Computed values

| Crystal | Symmetry | Case | Theory | Volume [Å³ per atom] | expt. |
|---|---|---|---|---|---|
| NiAs-type TiAs | P6_3/mmc, No. 194 | at a pressure of 8 GPa | r²SCAN+rVV10 | 16.6 | - |
| V8Au | I4/mmm, No. 139 | - | r2SCAN meta-GGA | 13.7 | - |
| ZrMoSe2Te2 | P3m1, No. 156 | - | rVV10 | 25.9 | - |
| ScRhFeCd | F-43m, No. 216 | - | HISS | 16.7 | - |
| CuAgCdSnSSe3 | P1, No. 1 | - | OFR2 | 24.8 | - |
| BaPtAu4 | Cmmm, No. 65 | at a pressure of 1 GPa | HSE06 hybrid DFT | 21.4 | - |
| Lu3ScB8 | P6/mmm | +2% biaxial strain in the (11-20) plane | OFR2 | 11.2 | - |
| Ni | Pm-3n, No. 223 | - | EAM (force field) | 11.3 | Ni (Fm-3m): volume 10.94 Å³/atom (293 K, diffraction) |
| SnB2TiO6 | R-3, No. 148 | -1.6% biaxial strain parallel to (11-20) | MACE-MPA-0 (machine-learned potential) | 11.2 | - |
| Ir7Rh2 | P-31m, No. 162 | - | DFT (PBEsol) | 13.9 | - |
| Nb2Pt | I4/mcm, No. 140 | -1.6% biaxial strain parallel to (001) | HSE06 hybrid DFT | 17.1 | - |
| Ag2SnBr6 | R-3, No. 148 | at a pressure of 4 GPa | r²SCAN+D3(BJ) | 24.9 | - |